Simulation summary

PET-OMat-S (machine-learned potential) gives ZrZnCu4 (F-43m) a bulk modulus B0 of 126 GPa.
PET-OMAD-S (machine-learned potential) gives SrHg (Pm-3m) a bulk modulus B0 of 31 GPa.
hybrid DFT (HSE06) gives MgSiPAs (Cc, #9) a calculated bandgap of 1.89 eV.
DFT (r2SCAN) gives Sn7Ge6Si3 (Pm, #6) a mean Si–neighbor distance (4 nearest neighbors) of 2.488 Å.
PET-OMAD-S (machine-learned potential) predicts that Ge3Si5 (R3m) has a lowest zone-centre optic mode frequency (negative when imaginary) of 55.29 cm-1.
DFT (r2SCAN) gives MgPt5 (Cmmm) a unit cell dimension a of 3.938 Å, a b-axis length of 11.89 Å, a lattice constant c of 3.893 Å, a density of 18.21 g cm⁻³, a mean NN distance of 2.745 Å and a smallest first-neighbour distance of platinum of 2.732 Å.
HISS gives Sc2ZrIn (P4/mmm, #123) a mean density of states in a window of roughly ±0.2 eV centred on EF of 0.694 states/eV per atom and a mean magnitude of the group velocity on the Fermi surface of 4.063 10⁵ m/s.
hybrid DFT (HSE06) predicts that Pt5Pd (P2/m, #10) has a volume per atom of 15.1 Å³/atom.
PET-MAD-S 1.6 (machine-learned potential) gives MgZnO2 (C2/m, #12) (at 5 GPa) a κl,avg (300 K) of 11.18 W/(m·K) and an average κL at 300 K (isotopically pure) of 11.42 W/(m·K).
DFT (PBEsol) predicts that MgCd3S4 (R3m, #160) has a lowest zone-centre optic mode frequency (negative when imaginary) of 33.84 cm-1, a κl,avg (300 K) of 9.712 W/(m·K), a phonon thermal conductivity perpendicular to the c-axis at 300 K of 11.00 W/(m·K) and an average κL at 300 K (isotopically pure) of 10.07 W/(m·K).
MS0 predicts that Sn6SiO8 (F-43m, #216) (at 2.5 GPa) has a volume per atom of 17.2 Å³/atom. In the lab, Sn6SiO8 (P63mc) at ambient pressure shows a volume of 18.77 Å³/atom (diffraction).
vdW-DF3-opt2 predicts that Si3Ge2Sn (I-4m2, #119) (-3.6% uniaxial strain along [001], other dimensions held) (remark: doubtful: the gap is so narrow that the bands may be crossed or inverted) has a calculated bandgap of 0.02 eV.
MACE-MPA-0 (machine-learned potential) predicts that CdPd2Cu (Fm-3m) (on the lattice of ZnPd2Cu) (remark: without LO-TO splitting) has a top zone-centre optical mode of 225 cm-1.
hybrid DFT (HSE06) predicts that ZrTiSi (I4/mmm) (+2.4% biaxial strain in the (001) plane, other dimensions held) has a calculated bandgap of 0.00 eV.
DFT (PBEsol) gives rock-salt tin(II) telluride (-1.5% uniaxial strain along [001]) a lowest zone-centre optic mode frequency (negative when imaginary) of 30.17 cm-1.
PET-OMat-S (machine-learned potential) predicts that Li4IClBr2 (I-4, #82) has a volume per atom of 26.1 Å³/atom.
DFT (PBEsol) predicts that Ba3MgC4N8 (R-3m) has an elastic modulus C33 of 109.8 GPa, an elastic modulus C44 of 0.60 GPa, a Γ-point frequency of the computational cell's topmost phonon branch of 2095 cm-1 and an isotropic Poisson ratio (VRH) of 0.434.
MS2 predicts that HfZrAl2 (Amm2, #38) has a calculated bandgap of 0.00 eV.
PET-MAD-S 1.6 (machine-learned potential) predicts that Mg2SSe (P-4m2, #115) (-1.2% uniaxial strain along [001]) has a volume per atom of 24.4 Å³/atom.
r2SCAN+D3(BJ) gives Ag3AsSe4 (P-43m) (-2.4% biaxial strain in the (111) plane) a mean density of states in a window of roughly ±0.2 eV centred on EF of 0.359 states/eV per atom.
hybrid DFT (HSE06) gives KRbCrH5 (Pmmm, #47) (remark: not the ground state) an E_f of -0.23 eV/atom.
DFT (r2SCAN) predicts that WMoGeSi3 (P4/mmm, #123) has a volume per atom of 13.8 Å³/atom.
TM gives W2NbAl (P42/mmc, #131) a volume per atom of 15.8 Å³/atom.
vdW-DF3-opt2 predicts that Ba2SeH2 (P-3m1, #164) (at 8 GPa) has a calculated bandgap of 1.66 eV.